First-principles data

GGA-PBE run on B4N3P (space group Cm, monoclinic) finished: harmonic mean of the directional hole effective masses = 0.359 m_0
GGA-PBEsol run on Mo2AuGa (space group P4/mmm) finished: mean atomic volume = 15 A^3/atom
DFT-LDA run on Pt3PdGeSi3 (space group Pm, monoclinic) finished: minimum first-shell distance around Pt = 2.399 Å, distance from platinum to the furthest atom in its first coordination sphere = 2.944 Å
DFT-LDA run on Be3ZnO4 (space group Pm, monoclinic) finished: E_form = -2.6 eV/atom
optB88-vdW run on GaAl7P8 (space group Pm, monoclinic), -1% uniaxial strain along [010] finished: conduction-band effective mass = 0.34 m_0
GGA-PBE run on K4ZnP2 (space group R-3m, rhombohedral), +1% biaxial strain in the (0001) plane finished: calculated bandgap energy = 0.9 eV
GGA-PBEsol run on HfTa2Nb2N5 (space group I4mm), +0.8% biaxial strain in the (001) plane finished: ε_⊥ (normal to the (001) plane) = -0.385 %
GGA-PBE run on Zr2Mo2InTe8 (space group Imm2, orthorhombic), -0.5% biaxial strain in the (001) plane finished: mean atomic volume = 29 A^3/atom
SevenNet-l3i5 (machine-learned potential) run on YGaAl2N4 (space group P-42m, tetragonal) finished: bulk modulus B_0 = 152 GPa
PET-MAD-S 1.6+D3(BJ) (machine-learned potential) run on Ga2AlN3 (space group P3m1, trigonal), -2.4% uniaxial strain along [11-20] finished: strain energy = 6.420 meV per atom, uniaxial stress (+ tensile, − compressive) = -7.894 GPa
GGA-PBE run on TaWMo2Si8 (space group Cmm2, orthorhombic), at 6 GPa finished: calculated bandgap energy = 0.0 eV
PBE0@PBE run on Mg3GeO4 (space group Cm, monoclinic) finished: calculated direct band gap = 4.397 eV
GGA-PBE run on zinc-blende ZrC (space group F-43m) finished: D_calc = 5.227 g/cm3, average nearest-neighbor distance ⟨d_NN⟩ = 2.200 Å, unit-cell edge length a = 5.081 Å, ⟨d⟩ from the Zr site to its 4 NNs = 2.200 Å [experimental value: ZrC (Fm-3m): density 6.7 g/cm³ (ceramic, bulk density)]
MACE-MPA-0 (machine-learned potential) run on Sc2InGaO6 (space group R3), -2% biaxial strain in the (11-20) plane finished: strain energy = 8.102 meV per atom, average in-plane stress (tensile positive) = -5.654 GPa
GGA-PBE run on Ba2SrTi3O9 (space group Cmmm, orthorhombic), at 12 GPa finished: mean atomic volume = 12 A^3/atom
DFT-LDA run on InBSb2 (space group R3m, rhombohedral) finished: electronic density of states near the Fermi level (within about 0.2 eV) = 0.201 states/eV per atom, average electron speed at the Fermi level = 4.583 10⁵ m/s
DFT-LDA run on MgZn5Se6 (space group P3m1, trigonal) finished: harmonic mean of the directional hole effective masses = 0.289 m_0
PW91 run on InTaO4 (space group Cmmm) (remark: doubtful: it includes the strain energy of another functional's geometry) finished: E_form = -2.3 eV/atom
GGA-PBEsol run on β-cobalt metal finished: Debye temperature from elastic constants = 531.0 K [experimental value: Debye temperature 410 K (cubic)]
PET-OMat-S (machine-learned potential) run on Ta2MoGeSi5 (space group Cm, monoclinic) finished: bulk modulus B_0 = 177 GPa
WC run on cuprite-type Ag2O (space group Pn-3m) finished: mean atomic volume = 18 A^3/atom [experimental value: volume 17.50 Å³/atom (diffraction)]
GGA-PBE run on Na6Cl5I (space group Cmmm), +1.5% biaxial strain in the (001) plane finished: calculated bandgap energy = 4.6 eV
GGA-PBEsol run on Mg2MnSe3 (space group C2/m), +1% biaxial strain in the (100) plane finished: calculated bandgap energy = 0.9 eV
MACE-MPA-0 (machine-learned potential) run on Ag2S (space group Cmcm), -1.5% biaxial strain in the (001) plane, other dimensions held (remark: doubtful: it relaxed to a cell whose proportions differ from the given one's by over 8%; without LO-TO splitting) finished: ω_max(Γ) = 315 1/cm
WC run on cubic LaAlO3 (space group Pm-3m) (remark: doubtful: it includes the strain energy of another functional's geometry) finished: energy per atom referenced to the R-3c structure = 4.41 meV per atom
MACE-MPA-0 (machine-learned potential) run on MgCdGeSiO6 (space group R3, rhombohedral) finished: mean atomic volume = 10 A^3/atom
HSE06@PBE run on ZrSiC2 (space group R3m), +2.25% uniaxial strain along [0001], other dimensions held finished: calculated bandgap energy = 1.8 eV
PET-OMat-S+D3(BJ) (machine-learned potential) run on Cd2PI (space group R3m, rhombohedral) finished: lowest Γ-point phonon frequency excluding acoustic modes (imaginary reported as negative) = 38.27 1/cm
GGA-PBEsol run on Sc2O3 (space group Fdd2) finished: mean atomic volume = 11 A^3/atom [experimental value: Sc2O3 (Ia-3): volume 11.96 Å³/atom (diffraction)]
MACE-MPA-0 (machine-learned potential) run on FePt3Pd2 (space group Pmmm, orthorhombic) finished: bulk modulus B_0 = 209 GPa
DFT-LDA run on WPdSi (space group Cm, monoclinic) finished: mean atomic volume = 14 A^3/atom
WC run on PdTe2 (palladium ditelluride) (space group Pa-3, cubic) finished: calculated bandgap energy = 0.0 eV [experimental value: PdTe2 (C6, P-3m1): band gap 0 eV (a metal, no gap)]